DFT results

1. CsBiMo2O8 [#164]: PBEsol atomic volume 21.8 Å3/atom
2. rutile SnO2 [#136], +1% equibiaxial strain in (001): PBEsol a 4.821 Å, c lattice constant 3.195 Å, crystallographic density D_x 6.741 g/cc, avg. NN distance r_NN 2.073 Å, shortest O nearest-neighbour distance 2.073 Å, longest O–neighbour distance in the first coordination sphere 2.088 Å [experiment: unstrained SnO2 (P42/mnm): a = 4.74, c = 3.187 Å (powder, room-temperature XRD), density = 7 g/cm³ (288 to 298 K)]
3. CuInI4 [#166]: PBEsol enthalpy of formation -0.26 eV per atom
4. ordered Mg0.375Zn0.625O [#6], -1% equibiaxial strain in (001): PBE atomic volume 12.8 Å3/atom